Q: What does PBE give for Na2Au2TeSe (space group No. 99) (under 1.5 GPa)?
A: The theoretical VBM–CBM gap is 0.00 eV.

Q: What does LDA give for Co3Ni2Si10 (space group No. 12) (uniaxial strain ε = -1% along [100])?
A: The average DOS within approximately ±0.4 eV of the Fermi level is 0.214 states/eV per atom, the E(ε) − E(0) is 0.986 meV/atom and the longitudinal stress in uniaxial tension (+) or compression (−) is -2.653 GPa.

Task: estimate the PBE result for MgZn2Te3 (space group No. 44) (ε_biax = +1% in the (001) plane).
Answer: theoretical lowest direct bandgap 1.436 eV

Task: estimate the r²SCAN result for In2GaP3 (space group No. 44) (remark: doubtful: it includes the strain energy of another functional's geometry).
Answer: ΔEf -0.40 eV atom⁻¹

Task: estimate the PBE result for Co2Ni2Cu4Al7 (space group No. 156).
Answer: atomic volume 14.2 Å³ per atom

Task: estimate the PBE result for HfZrTiN3 (space group No. 12) (remark: doubtful: it includes the strain energy of another functional's geometry).
Answer: ΔEf -1.69 eV atom⁻¹

Q: What does PBE give for HfSiO4 (space group No. 115)?
A: The atomic volume is 10.4 Å³ per atom.
In experiments on HfSiO4 (I41/amd), the volume is 10.73 Å³/atom (diffraction).

Q: What does SevenNet-0 (machine-learned potential) give for Mg2ZnS3 (space group No. 164)?
A: The ΔEf is -1.11 eV atom⁻¹.

Q: What does PBEsol give for Fe3Pt2Ni3 (space group No. 47) (ε_biax = +0.5% in the (010) plane)?
A: The unit-cell edge length a is 3.651 Å, the cell parameter along the b axis is 3.645 Å, the cell length c is 7.266 Å, the volumetric mass density is 12.60 g/cm³, the ⟨dNN⟩ is 2.570 Å and the shortest bond length from Pt to its first coordination sphere is 2.567 Å.

Task: estimate the MACE-MPA-0 (machine-learned potential) result for Th2SbO2I (space group No. 99).
Answer: G_VRH 59.29 GPa, Young's modulus (Voigt–Reuss–Hill average) 152.3 GPa, c11 165.2 GPa, c12 86.11 GPa, c13 92.69 GPa and c33 189.3 GPa

Task: estimate the GFN1-xTB (tight binding) result for InAl2P2As (space group No. 44) (remark: without LO-TO splitting).
Answer: highest phonon wavenumber at q = 0 (without LO–TO splitting) 410 1/cm

Task: estimate the r²SCAN result for ZrTiCo2Si4 (space group No. 6).
Answer: theoretical VBM–CBM gap 0.00 eV

Q: What does PBE give for ordered WGe0.5Si1.5 (space group No. 38) (uniaxial strain ε = -2% along [100])?
A: The unit-cell edge length a is 4.515 Å, the cell parameter along the b axis is 4.620 Å, the cell length c is 8.005 Å, the volumetric mass density is 10.43 g/cm³, the ⟨dNN⟩ is 2.610 Å and the shortest bond length from W to its first coordination sphere is 2.596 Å.

Q: What does RPBE give for thenardite (Na2SO4) (remark: doubtful)?
A: The orientationally averaged effective hole mass (harmonic average) is 4.308 m_0.

Q: What does PW91 give for ordered Si0.5Ge0.5 (space group No. 156) (uniaxial strain ε = -2% along [0001])?
A: The theoretical lowest direct bandgap is 0.632 eV.

Task: estimate the PBE+D3(BJ) result for tetragonal SnO (ε_biax = +0.8% in the (001) plane).
Answer: lattice strain Δd/d0 of the (001) planes -0.547 %

Q: What does SevenNet-l3i5 (machine-learned potential) give for RuPdSi2 (space group No. 4)?
A: The lowest optical phonon frequency at Γ (imaginary shown as negative) is 91.85 1/cm.

Task: estimate the r²SCAN result for Ta4C3Si (space group No. 194).
Answer: average DOS within approximately ±0.4 eV of the Fermi level 0.346 states/eV per atom, G_VRH 152.2 GPa, Young's modulus (Voigt–Reuss–Hill average) 386.8 GPa, c11 433.2 GPa, c12 196.6 GPa and c13 212.2 GPa

Task: estimate the vdW-DF-cx result for VPtS2Se2 (space group No. 164).
Answer: average DOS within approximately ±0.4 eV of the Fermi level 0.466 states/eV per atom, spin polarization around the Fermi energy 68.23 % and max. atomic spin moment ms 1.278 μB

Task: estimate the r²SCAN result for Ag10Cu2Sn3Sb (space group No. 6) (uniaxial strain ε = +1.6% along [010]).
Answer: distance from tin to the furthest atom in its first coordination sphere 3.057 Å and mean lateral strain ε_lat -0.636 %

Task: estimate the PBE result for MnCoPdNi (space group Pmm2) (-1% biaxial strain in the (010) plane).
Answer: total magnetic moment per atom 1.59 Bohr magnetons per atom

Q: What does PET-OMAD-S (machine-learned potential) give for rock-salt NaCl (space group Fm-3m) (on the lattice of AgCl) (remark: without LO-TO splitting)?
A: The highest phonon wavenumber at q = 0 (without LO–TO splitting) is 204 1/cm.
As measured, NaCl (Fm-3m) has a highest zone-centre phonon of 164 cm⁻¹ (film, far-infrared transmission).

Q: What does LDA give for ReW3Se4Te4 (space group No. 156)?
A: The average DOS within approximately ±0.4 eV of the Fermi level is 0.294 states/eV per atom and the max. atomic spin moment ms is 0.000 μB.

Q: What does CHGNet 0.3.0 (machine-learned potential) give for a sheet of WSeTe (+1.5% uniaxial strain along a shortest lattice vector)?
A: The lowest optical phonon frequency at Γ (imaginary shown as negative) is 95.18 1/cm.